Simulation summary

At the DFT-r2SCAN level, Sr4Pt (space group P2/m) shows a lowest zone-center optical phonon frequency (negative if imaginary) of 33.13 cm^-1.
According to OFR2, the V-W compound VW (space group Cmme) has an electronic DOS in a window of about ±0.2 eV centered on the Fermi energy of 0.798 states/eV per atom and a Fermi-surface average of vF of 4.747 10⁵ m/s.
At the DFT-HSE06 level, PtPdSn4 (space group P4/mmm) shows a K0 of 94 GPa.
According to DFT-r2SCAN, 2H-AlN (remark: without LO-TO splitting) has a highest phonon wavenumber at q = 0 (without LO–TO splitting) of 740 cm^-1. In the lab, AlN (F-43m) shows a highest zone-centre phonon of 646 cm⁻¹ (film, infrared spectroscopic ellipsometry).
According to DFT-r2SCAN, In3GaB2As6 (space group P3m1) has a lattice constant a of 3.964 Å, a c-axis length of 19.82 Å, a density of 5.452 g cm⁻³ and a mean nearest-neighbour (NN) spacing of 2.352 Å.
At the PBEsol+SOC level, BaScB2O6 (space group R-3) shows an electronic DOS in a window of about ±0.2 eV centered on the Fermi energy of 0.539 states/eV per atom.
According to rev-vdW-DF2, 3R-TaSe2 (remark: without LO-TO splitting) has a highest phonon wavenumber at q = 0 (without LO–TO splitting) of 246 cm^-1.
At the rVV10 level, the potassium thorium bromide K2ThBr6 (space group P-31m) shows an arithmetic mean of the Voigt and Reuss shear moduli of 3.65 GPa, a VRH Young's modulus of 9.79 GPa, an elastic stiffness coefficient c11 of 20.09 GPa, an elastic stiffness coefficient c12 of 9.18 GPa, an elastic stiffness coefficient c13 of 5.03 GPa and an elastic stiffness coefficient c33 of 15.35 GPa.
According to DFT-r2SCAN, Sn2Cd2STe2Se (space group Pm) (remark: doubtful: it includes the strain energy of another functional's geometry) has an E_f of -0.4 eV atom⁻¹.
According to DFT-PBEsol, ordered MgSe0.5Te0.5 (space group P4/mmm) (remark: doubtful) has a static dielectric constant of 49.
According to DFT (LDA), NbNi (space group Pmma) has an E_f of -0.2 eV atom⁻¹. When NbNi (phase not stated) is measured, the formation enthalpy is -45.2 kJ/mol.
At the DFT (LDA) level, the W-Co compound W3Co (space group Pm-3n) shows a net spin moment of 0.2 μB/atom.
At the DFT-r2SCAN level, Hf2SnSb3 (space group P-4m2) (+2.25% biaxial strain in the (100) plane) shows a c-axis length of 8.857 Å, a density of 9.520 g cm⁻³, a mean nearest-neighbour (NN) spacing of 3.006 Å, a distance from tin to the closest atom in its first coordination shell of 2.879 Å, a longest Sn bond length in the first coordination shell of 3.124 Å and a strain component in the direction normal to (100) of -1.725 %.
At the MS-PBEl level, the Sr-Mg-Au-Ag compound SrMgAuAg (space group R3m) shows an E_f of -0.5 eV atom⁻¹.
At the r2SCAN+D3(BJ) level, H2InCl5 (space group P1) shows a lowest zone-center optical phonon frequency (negative if imaginary) of 47.41 cm^-1.
According to r2SCAN+rVV10, the scandium palladium silicide ScPdSi (space group P-6m2) has an E_f of -1.0 eV atom⁻¹.
According to DFT (LDA), B2Al2N3As (space group Cmm2) has a volume per atom of 10 Å³/atom.
According to DFT (LDA), the gold yttrium oxide AuYO2 (space group P63/mmc) has an electronic DOS in a window of about ±0.2 eV centered on the Fermi energy of 0.178 states/eV per atom.
According to DFT-HSE06, Cd6SeS3Te2 (space group C2) (+1.2% shear deformation between [100] and [010]) (remark: without LO-TO splitting) has a highest phonon wavenumber at q = 0 (without LO–TO splitting) of 265 cm^-1.
At the LAK level, CrMoSi4C6 (space group P3m1) (remark: doubtful: it includes the strain energy of another functional's geometry) shows an E_f of 0.1 eV atom⁻¹.
According to WC, the tantalum tungsten germanide Ta2W3Ge (space group R-3m) has an E_f of 0.0 eV atom⁻¹.
According to PET-OMat-S (machine-learned potential), the Ba-Au-Ga compound BaAuGa3 (space group I4mm) (remark: without LO-TO splitting) has a highest phonon wavenumber at q = 0 (without LO–TO splitting) of 153 cm^-1.
At the DFT-PBEsol level, the Mn-Ni compound MnNi5 (space group Cmmm) (+2.25% shear deformation between [100] and [010]) shows an electronic DOS in a window of about ±0.2 eV centered on the Fermi energy of 1.170 states/eV per atom, a degree of spin polarisation around EF of -19.03 %, a largest single-site spin moment (m_max) of 3.037 μ_B, an E_strain of 2.487 meV atom⁻¹ and a τ_shear of 3.323 GPa.
According to PET-MAD-S 1.6 (machine-learned potential), SrPtAs (space group P63/mmc) has an E_f of -1.2 eV atom⁻¹.